CaMnRuGe2 (space group I-4m2), (100) surface, 4.0 Å film; r²SCAN; workfunction 3.79 eV
W2N3 (space group P63/mmc); HSE06+D3(BJ) (remark: doubtful: it includes the strain energy of another functional's geometry); E$_f$ -0.01 eV per atom
Hf$_3$Si$_2$ (space group P4/mbm), silicon-site antimony ($\mathrm{Sb_{Si}}$), 1 in every 12 substituted; HSE06; substitutional energy 0.94 eV
VRuCoGa(110) slab (space group F$\bar{4}$3m), film 6.2 angstroms in thickness; PBEsol+DMFT; maximum long-time d-shell magnetic moment in the paramagnetic phase 0.374 μB; largest instantaneous d-electron local moment 1.931 μB; quasiparticle mass enhancement 1/Z 1.457
HfCuGe$_2$(101) slab (space group P4/nmm), film 6.9 angstroms in thickness; rev-vdW-DF2; computed bandgap 0.00 eV; vs lab value: bulk HfCuGe2 (P4/nmm): band gap = 0 eV (a metal, no gap)
Cd$_6$ZnSe$_3$Te$_4$ (space group Cm); PBEsol; polycrystalline shear modulus in the Voigt-Reuss-Hill approximation 15.75 GPa; VRH Young's modulus 42.47 GPa; ν (Hill average) 0.348
MnAuZn6 (space group P4/mmm); r²SCAN; mean density of states in a window of roughly ±0.4 eV centred on E$_F$ 0.288 states/eV per atom; spin polarization ratio near the Fermi energy -22.39 %; maximum atom-resolved spin moment 3.497 μB
U$_3$H$_2$O$_{10}$ (space group P$\bar{1}$), oxygen-site phosphorus ($\mathrm{P_{O}}$) (site 5 of 5), 1 in every 20 substituted; TASK; net μ$_{spin}$ per cell 0.997 μB; maximum atom-resolved spin moment 0.443 μB
kotulskite (PdTe) (space group P6$_3$/mmc), palladium-site phosphorus ($\mathrm{P_{Pd}}$), 1 in every 16 substituted; r²SCAN; mean density of states in a window of roughly ±0.4 eV centred on E$_F$ 0.520 states/eV per atom
Au$_2$InSn$_3$ (space group P$\bar{6}$m2), tin-site zinc ($\mathrm{Zn_{Sn}}$) (site 4 of 4), 1 in every 18 substituted; HSE06 (remark: doubtful: it includes the strain energy of another functional's geometry); substitutional energy 0.22 eV
Ni$_2$Ge$_3$O$_8$(110) slab (space group C2/m), film 14.6 angstroms in thickness; vdW-DF2; electron affinity 5.88 eV
Ni$_2$Cu$_4$Al (space group R3m); PBEsol; E$_f$ -0.04 eV per atom